Computed values

Pb2SeTe (space group Pmn21), (100) slab, 9.1 Å thick film by GW (G0W0@r2SCAN) -> calculated lowest direct bandgap 1.740 eV [expt.: bulk PbSe0.5Te0.5 (alloy, Fm-3m): band gap 0.3 eV (300 K, optical gap)]
MoSTe (space group Pmmn), atomically thin sheet, 1-layer slab by r2SCAN+D3(BJ) -> calculated lowest direct bandgap 1.313 eV
InCdSbS (space group R3m), (11-20) slab, 11.0 Å thick film by HSEsol -> calculated lowest direct bandgap 1.406 eV
SnAg2S2Te (space group Cmc21) by HSE -> calculated lowest direct bandgap 1.174 eV
IrAgCs2Cl6 (space group Fm-3m), (110) slab, 14.2 Å thick film by HSE -> calculated lowest direct bandgap 1.826 eV
BaCuSeF (space group P4/nmm), (100) surface, 6.2 Å film by HISS+SOC -> calculated lowest direct bandgap 2.571 eV [expt.: bulk BaCuSeF (P4/nmm): band gap 3.0 eV (optical measurement)]
Cs2Sb (space group Pnma), (100) slab, 16.0 Å thick film by GGA-PBEsol -> calculated lowest direct bandgap 0.160 eV
Cs2HfCl4Br2 (space group C2/m), (100) surface, 6.4 Å film by HSE -> calculated lowest direct bandgap 5.059 eV
BeSrAsH (space group P3m1), (11-20) slab, 4.0 Å thick film by r2SCAN+D3(BJ) -> calculated lowest direct bandgap 2.110 eV
Zn3Cd2S2Se3 (space group Imm2) by r²SCAN -> calculated lowest direct bandgap 1.484 eV
RhKRb2Cl6 (space group P-3m1), (11-20) slab, 10.5 Å thick film by mTASK -> calculated lowest direct bandgap 2.158 eV
AuAg3S2 (space group Ibam), (010) slab, 12.7 Å thick film by MS1 -> calculated lowest direct bandgap 1.688 eV